Computed values

When Nb3Ta3C2N4 (Cm) ((001)-plane biaxial strain: -1%) is calculated with DFT-PBEsol, the lattice parameter a is 11.97 Å, the unit-cell edge length b is 2.967 Å, the lattice constant c is 7.562 Å, the density is 11.93 g/cc, the mean nearest-neighbour distance is 2.172 Å and the shortest C–neighbor distance in the first coordination shell is 2.168 Å.
When SnSiGe8C2 (Cm) ((010)-plane biaxial strain: +0.8%) is calculated with DFT-PBEsol, the lattice parameter a is 20.05 Å, the unit-cell edge length b is 3.779 Å, the lattice constant c is 6.632 Å, the density is 5.265 g/cc, the mean nearest-neighbour distance is 2.216 Å and the shortest Si–neighbor distance in the first coordination shell is 1.896 Å.
We ran DFT-PBE on Sn4GeS3Te2 (R3m) ((0001)-plane biaxial strain: +0.5%) and found that its lattice parameter a is 4.247 Å, its lattice constant c is 52.34 Å, its density is 5.476 g/cc, its mean nearest-neighbour distance is 2.906 Å, its shortest S–neighbor distance in the first coordination shell is 2.738 Å and its longest S bond length in the first coordination shell is 3.069 Å.
We ran DFT-PBE on PtIrO4 (Pmmm) ((001)-plane biaxial strain: -0.5%) and found that its lattice parameter a is 3.197 Å, its unit-cell edge length b is 6.407 Å, its lattice constant c is 6.475 Å, its density is 11.30 g/cc, its mean nearest-neighbour distance is 1.987 Å and its shortest Pt–neighbor distance in the first coordination shell is 1.991 Å.
We ran DFT-PBE on LaLuO3 (lanthanum lutetium oxide) (P-3m1) (at p = 1.5 GPa) and found that its lattice parameter a is 3.765 Å, its lattice constant c is 11.75 Å, its density is 8.334 g/cc, its mean nearest-neighbour distance is 2.317 Å, its shortest La–neighbor distance in the first coordination shell is 2.298 Å and its longest La bond length in the first coordination shell is 2.691 Å.
We ran DFT-PBEsol on CdMgTe2 (R3m) ((0001)-plane biaxial strain: -3%) and found that its lattice parameter a is 4.441 Å, its lattice constant c is 22.94 Å, its density is 4.984 g/cc, its mean nearest-neighbour distance is 2.765 Å, its shortest Te–neighbor distance in the first coordination shell is 2.751 Å and its longest Te bond length in the first coordination shell is 2.794 Å.
When PdPtSi2 (P2_1/m) is calculated with DFT-PBE, the lattice parameter a is 5.621 Å, the unit-cell edge length b is 3.576 Å, the lattice constant c is 6.059 Å, the density is 9.754 g/cc, the mean nearest-neighbour distance is 2.446 Å and the interaxial angle β in the conventional cell is 90.16 deg.
We ran DFT-PBEsol on GeSiAs2O (Cc) and found that its lattice parameter a is 10.54 Å, its unit-cell edge length b is 6.343 Å, its lattice constant c is 6.096 Å, its density is 4.346 g/cc, its mean nearest-neighbour distance is 1.988 Å and its interaxial angle β in the conventional cell is 90.43 deg.
We ran DFT-r2SCAN on PbSnBa2O6 (I4/mmm) and found that its lattice parameter a is 5.969 Å, its lattice constant c is 8.438 Å, its density is 7.694 g/cc and its mean nearest-neighbour distance is 2.255 Å.
When TiSi (F-43m) (at 12 GPa) is calculated with DFT-PBEsol, the lattice parameter a is 5.451 Å, the density is 3.115 g/cc, the mean nearest-neighbour distance is 2.360 Å and the Ti-site bond length averaged over the 4 nearest neighbours is 2.360 Å. In experiments on TiSi (orthorhombic, Pnma) at ambient pressure, the density is 4.24 g/cm³.
When CuFeY (Imma) ((001)-plane biaxial strain: -1%) is calculated with DFT-PBE, the lattice parameter a is 5.020 Å, the unit-cell edge length b is 5.115 Å, the lattice constant c is 7.625 Å, the density is 7.066 g/cc, the mean nearest-neighbour distance is 2.678 Å and the shortest Y–neighbor distance in the first coordination shell is 2.966 Å.
When Li8PbO6 (octalithium plumbate) (R-3) (+1.6% [0001] uniaxial strain) is calculated with DFT-PBEsol, the lattice parameter a is 5.516 Å, the lattice constant c is 15.89 Å, the density is 4.267 g/cc, the mean nearest-neighbour distance is 1.931 Å, the shortest O–neighbor distance in the first coordination shell is 1.877 Å and the longest O bond length in the first coordination shell is 2.204 Å. In the lab, unstrained Li8PbO6 (R-3) shows a = 5.543, c = 15.63 Å (diffraction).